Computed values

According to LDA, 2H-WSe2 (space group P6_3/mmc, No. 194) (-3.6% (0001) biaxial strain, out-of-plane dimension fixed) has a calculated band gap of 0.74 eV. Measurements on unstrained WSe2 (P63/mmc) find a band gap of 1.2 eV (indirect).

According to HSE06, cubic SrTiO3 (-3% isotropic strain within the (001) plane) has a calculated smallest direct gap of 3.611 eV. Experiment gives unstrained SrTiO3 (perovskite, Pm-3m) a smallest direct gap of 3.75 eV (ellipsometry).

At the GFN1-xTB (tight binding) level, cubic Ti2C (+1% isotropic strain within the (001) plane) shows a volume of 12.8 Å³/atom.

According to PBEsol, HfNbO4 (space group Cmmm, No. 65) has a volume of 12.1 Å³/atom.